DFT results

DFT-HSE06 run on Zn2Mg2SeTe3 (space group P-4m2), applied [100]–[001] shear of +0.75% finished: calculated min. direct gap = 2.524 eV, ΔE vs. the undeformed cell = 0.116 meV atom⁻¹, shear stress σs = 0.167 GPa
LC-ωPBE run on Ti2SnCaO6 (space group Amm2) finished: calculated min. direct gap = 7.960 eV
B3PW91 run on CuAgHgSnS4 (space group I-4), +0.75% biaxial strain in the (001) plane finished: calculated min. direct gap = 0.996 eV
DFT (LDA) run on Al3GaSc4N8 (space group R3m) (remark: doubtful: the gap is so narrow that the bands may be crossed or inverted) finished: calculated min. direct gap = 0.949 eV
GW (G₀W₀@HSE06) run on GaAlNP (space group Cc) finished: calculated min. direct gap = 2.690 eV
DFT (LDA) run on GaScN2 (space group R3m), lattice fixed to that of ScAlN2 finished: calculated min. direct gap = 2.401 eV
r2SCAN+D3(BJ) run on Li2UO4 (space group I4/mmm) finished: calculated min. direct gap = 2.465 eV
AK13 run on AgCa2LiI6 (space group R3) finished: calculated min. direct gap = 4.311 eV
evGW0@r2SCAN run on shcherbinaite (V2O5) finished: calculated min. direct gap = 4.386 eV [measured: smallest direct gap = 2.3 eV (powder, diffuse reflectance)]
DFT-r2SCAN run on cubic antiperovskite Sr3GeO (space group Pm-3m), on the lattice of Sr3SnO finished: calculated min. direct gap = 0.194 eV
DFT-HSE06 run on LiGeP (space group R3m) finished: calculated min. direct gap = 2.059 eV
DFT-HSE06 run on Pb5Ge2S5Se2 (space group R3m), lattice fixed to that of Pb5Sn2S5Se2 finished: calculated min. direct gap = 1.028 eV
DFT-PBEsol run on NaLiSrBr4 (space group Cm), at 1 GPa finished: calculated min. direct gap = 4.318 eV
r2SCAN+D3(BJ)+SOC run on Zn4Hg2S5Se (space group R3m), -1% biaxial strain parallel to (0001) finished: calculated min. direct gap = 0.883 eV
AK13 run on PbSe (space group R3m) finished: calculated min. direct gap = 2.507 eV [measured: PbSe (rocksalt, Fm-3m): smallest direct gap = 0.29 eV (300 K, direct)]
DFT-r2SCAN run on TiGeO4 (space group Cmmm), uniaxial strain ε = +0.75% along [001] finished: calculated min. direct gap = 1.664 eV
TPSS run on K2NiF6 (space group Fm-3m) finished: calculated min. direct gap = 2.006 eV
DD-PBE0 run on Zn4SSe2Te (space group Pmm2), applied [100]–[010] shear of +1.2% finished: calculated min. direct gap = 2.030 eV
GW (G₀W₀@r2SCAN) run on K2SrSiO4 (space group I-42m) finished: calculated min. direct gap = 5.926 eV
GW (G₀W₀@r2SCAN) run on alpha-SnSe (space group Pnma), uniaxial strain ε = -0.8% along [100] finished: calculated min. direct gap = 1.359 eV [measured: unstrained SnSe (orthorhombic layered Pmcn, Pnma): smallest direct gap = 1.05 eV (300 K, polarised white-light reflection/transmission)]
M08-SO run on MgTlO6I (space group P312) finished: calculated min. direct gap = 5.407 eV
DFT-r2SCAN run on CsSiS3 (space group P-1), uniaxial strain ε = -1.5% along [100] finished: calculated min. direct gap = 2.797 eV
DD-PBE0 run on BGa3Al4N8 (space group P3m1) finished: calculated min. direct gap = 4.814 eV
N12-SX run on RbO2Cl (space group Cmcm), +1% biaxial strain parallel to (001) finished: calculated min. direct gap = 4.831 eV